Simulation summary

When CaSnSiO<sub>5</sub> (space group C2/c, #15) is calculated with r2SCAN+rVV10, the E<sub>f</sub> is -2.81 eV atom⁻¹.
When CuH (P63mc) is measured, the formation enthalpy is 5.1 kcal/mol (298 K). When CuH (space group P6<sub>3</sub>mc, #186) is calculated with B3LYP, the E<sub>f</sub> is 0.09 eV atom⁻¹.
We ran HSE06+D3 on CsCdInTe<sub>3</sub> (space group C2/c, #15) (remark: it relaxed far from the starting structure) and found that its E<sub>f</sub> is -0.73 eV atom⁻¹.
When CuFeS2 (I-42d) is measured, the formation enthalpy is -190.4 kJ/mol (tetragonal, 298 K). We ran r2SCAN+D3 on chalcopyrite CuFeS<sub>2</sub> (remark: D3 may have made this false) and found that its E<sub>f</sub> is -0.55 eV atom⁻¹.
When Sr3Ga3TaSi2O14 (space group P321) is calculated with RPBE, the E<sub>f</sub> is -2.51 eV atom⁻¹.
We ran SCAN on Na<sub>2</sub>In<sub>2</sub>SiS<sub>6</sub> (space group Cc, #9) and found that its E<sub>f</sub> is -1.02 eV atom⁻¹.
We ran vdW-DF2 on orthorhombic PdSe<sub>2</sub> and found that its E<sub>f</sub> is -0.25 eV atom⁻¹.
When Ba<sub>3</sub>ZnSb<sub>2</sub>O<sub>9</sub> (space group P6<sub>3</sub>/mmc, #194) is calculated with r2SCAN+D4, the E<sub>f</sub> is -2.37 eV atom⁻¹.
Experimentally, ZnCr2O4 (Fd-3m) has a formation enthalpy of -1550 kJ/mol, or -2.29 eV/atom (298 K, thermochemical tables). When zincochromite (ZnCr<sub>2</sub>O<sub>4</sub>) is calculated with DFT-PBEsol, the E<sub>f</sub> is -1.90 eV atom⁻¹.
When Li3N (P6/mmm) is measured, the formation enthalpy is -39.42 kcal/mol, or -0.4274 eV/atom (298.15 K, weighted mean of two determinations, solution calorimetry). We ran DFT-PBEsol on α-Li<sub>3</sub>N and found that its E<sub>f</sub> is -0.41 eV atom⁻¹.
We ran DFT-HSE06 on Li<sub>2</sub>In<sub>2</sub>SiS<sub>6</sub> (space group Cc, #9) and found that its E<sub>f</sub> is -0.99 eV atom⁻¹.
Measurements on MgCO3 (R-3c) find a formation enthalpy of -1112 kJ/mol (298 K). We ran r2SCANh on magnesite (MgCO3) (space group R-3c) and found that its E<sub>f</sub> is -2.23 eV atom⁻¹.
We ran DFT-PBEsol on VMoO<sub>5</sub> (space group P4/n, #85) and found that its E<sub>f</sub> is -2.15 eV atom⁻¹.
When MgI2 (P-3m1) is measured, the formation enthalpy is -364 kJ/mol, or -1.258 eV/atom (298 K). When CdI2-type MgI<sub>2</sub> (space group P-3m1, #164) is calculated with PBE0, the E<sub>f</sub> is -1.22 eV atom⁻¹.
When inverse spinel MgIn<sub>2</sub>S<sub>4</sub> (space group Imma, #74) is calculated with HSE06+D3, the E<sub>f</sub> is -1.02 eV atom⁻¹.
We ran r2SCAN+D3 on tetragonal CsAuI<sub>3</sub> perovskite (space group I4/mmm, #139) and found that its E<sub>f</sub> is -0.82 eV atom⁻¹.
As measured, Ni2MnSn (Fm-3m) has a formation enthalpy of -118.8 kJ/mol, or -0.3078 eV/atom (298 K, direct reaction calorimetry). When Heusler Ni<sub>2</sub>MnSn is calculated with PBE0, the E<sub>f</sub> is -0.33 eV atom⁻¹.
As measured, Bi2O3 (P21/c) has a formation enthalpy of -573.9 kJ/mol (α (bismite), 298 K). We ran r2SCAN+rVV10, corrected for spin-orbit coupling on alpha-Bi<sub>2</sub>O<sub>3</sub> and found that its E<sub>f</sub> is -1.18 eV atom⁻¹.
We ran rVV10 on CsPbI<sub>2</sub>Br (space group Pnma, #62) and found that its E<sub>f</sub> is -1.13 eV atom⁻¹.
We ran r2SCANh on A15 Nb3Ge (space group Pm-3n) and found that its E<sub>f</sub> is -0.38 eV atom⁻¹.
Experiment gives Zn2Te3O8 (C2/c) a formation enthalpy of -1722 kJ/mol (powder, 298.15 K, acid-solution calorimetry in 5 N HCl). We ran revPBE on zincospiroffite (Zn<sub>2</sub>Te<sub>3</sub>O<sub>8</sub>) (remark: it relaxed far from the starting structure) and found that its E<sub>f</sub> is -1.02 eV atom⁻¹.
We ran vdW-DF2 on LaTi<sub>2</sub>Al<sub>20</sub> (space group Fd-3m, #227) and found that its E<sub>f</sub> is -0.25 eV atom⁻¹.
In experiments on TiCl2 (P-3m1), the formation enthalpy is -513.8 kJ/mol, or -1.775 eV/atom (298 K). We ran optB86b-vdW on CdI2-type TiCl<sub>2</sub> and found that its E<sub>f</sub> is -1.66 eV atom⁻¹.
In experiments on Li2Se (Fm-3m), the formation enthalpy is -442.3 kJ/mol (calorimetry). We ran r2SCAN0 on antifluorite Li<sub>2</sub>Se and found that its E<sub>f</sub> is -1.50 eV atom⁻¹.